Computed values

crystal & space group & system & functional & result & expt. \\
\hline
rhombohedral scandium indium nitride (ScInN$_2$) & R$\bar{3}$m, no. 166 & at 4 GPa & revPBE & computed smallest direct gap 2.799 eV & - \\
hexagonal MgFBr & P6$_3$/mmc, no. 194 & +2.4% uniaxial strain along [1-100] & CHGNet 0.3.0 (machine-learned potential) & mean atomic volume 23 Å^3/atom & - \\
monoclinic BST50 & Pm, no. 6 & +2.4% biaxial strain in the (001) plane, other dimensions held & PBE & mean NN distance 2.060 Å; minimum first-shell coordination distance d$_{min}$ of Ba 2.806 Å; longest Ba bond length in the first coordination shell 3.069 Å & - \\
monoclinic Pt$_2$Ni$_2$SiGe$_3$ & Pm, no. 6 & +1.2% uniaxial strain along [010] & PBEsol & mean atomic volume 15 Å^3/atom & - \\
LiPdSi2 & Cmcm & - & r²SCAN & near-Fermi-level density of states (DOS, window half-width ≈ 0.2 eV) 0.380 states/eV per atom & - \\
monoclinic In$_2$Al$_5$PAs$_6$ & Cm, no. 8 & +5.4% shear strain between [100] and [010] & HSE06@PBE & computed band-gap energy 1.8 eV & - \\
Bi2SbTe3 & P-3m1 & - & PBEsol & elastic tensor component C$_{33}$ 47.87 GPa; elastic tensor component C$_{44}$ 34.65 GPa; Poisson's ratio (Hill) 0.356; polycrystalline longitudinal sound velocity 3.022 km s⁻¹; S-wave velocity of the polycrystalline material 1.428 km s⁻¹; θ$_D$^el 149.8 K & - \\
rhombohedral intermetallic LiPd$_4$AgAl$_2$ & R$\bar{3}$m, no. 166 & - & PBEsol & lattice parameter along the a axis 4.280 Å; c lattice constant 21.26 Å; density 8.780 g/cm³; mean NN distance 2.562 Å & - \\
cubic SrCaHfAlO$_6$ & F$\bar{4}$3m, no. 216 & -4.5% biaxial strain in the (001) plane, other dimensions held & PBE & near-Fermi-level density of states (DOS, window half-width ≈ 0.2 eV) 0.427 states/eV per atom; elastic strain energy 69.34 meV/atom; ⟨σ$_∥$⟩ (tension positive) -22.35 GPa & - \\
thortveitite (Sc2Si2O7) & C2/m & -2% biaxial strain in the (001) plane & PET-OMat-S+D3(BJ) (machine-learned potential) & elastic strain energy 6.774 meV/atom; ⟨σ$_∥$⟩ (tension positive) -4.795 GPa & - \\
monoclinic RbBSe$_3$ & P2$_1$/c, no. 14 & -0.8% biaxial strain in the (100) plane & PBE0@PBE & computed smallest direct gap 3.351 eV & - \\
TiSiC2 & P3m1 & +3.6% biaxial strain in the (0001) plane & PET-OMAD-S+D3(BJ) (machine-learned potential) & mean atomic volume 12 Å^3/atom & - \\
cubic cesium silver scandium fluoride (Cs$_2$AgScF$_6$) & Fm$\bar{3}$m, no. 225 & on the lattice of Cs2AgGaF6 & PBE & Poisson's ratio (Hill) 0.358; polycrystalline longitudinal sound velocity 4.016 km s⁻¹; S-wave velocity of the polycrystalline material 1.890 km s⁻¹; θ$_D$^el 241.8 K & - \\
YCu2Lu & Fm-3m & - & PBE & near-Fermi-level density of states (DOS, window half-width ≈ 0.2 eV) 0.535 states/eV per atom; ⟨v$_F$⟩ 5.206 10⁵ m/s; Hill shear modulus 36.65 GPa; modulus of elasticity (Hill average) 94.47 GPa; elastic tensor component C$_{11}$ 122.2 GPa; elastic tensor component C$_{12}$ 50.70 GPa & - \\
HgMn & P4/mmm & on the lattice of PtMn & revPBE & near-Fermi-level density of states (DOS, window half-width ≈ 0.4 eV) 0.708 states/eV per atom; largest atomic spin magnetic moment 3.066 Bohr magnetons & unstrained HgMn (Pm-3m): ordered moment = 3.7 μB (powder, for Mn, neutron diffraction) \\
hexagonal potassium mercury antimonide (KHgSb) & P6$_3$/mmc, no. 194 & - & PBEsol & computed band-gap energy 0.0 eV & band gap = 0.2 eV (roughly, an indirect gap, at 10 K, by angle-resolved photoemission, on a single crystal) \\